K2SiF6 (Fm-3m): theory against experiment

Highest zone-center phonon (calculated without LO-TO splitting)
- calculated, DFT (LDA): 747.4 cm⁻¹
- lab: 722 cm⁻¹ (cubic, powder, infrared and INS)
- lab: 740 cm⁻¹ (powder, infrared absorption in Nujol mull)

Lattice constant a
- calculated, DFT (LDA): 7.786 Å
- lab: 8.134 Å (298 K, diffraction)

Band gap
- calculated, GW (G0W0@PBE): 12.41 eV
- calculated, HSE06@PBE: 10.44 eV
- calculated, WC: 8.15 eV
- calculated, GLLB-SC: 14.04 eV
- calculated, r²SCAN+rVV10: 8.72 eV
- calculated, DFT-HSE06: 10.16 eV
- calculated, DFT (LDA): 7.81 eV
- calculated, DFT-PBE: 8.16 eV
- lab: 9.6 eV (optical gap, powder, 7.3 K, exciton peak in synchrotron VUV luminescence excitation spectrum)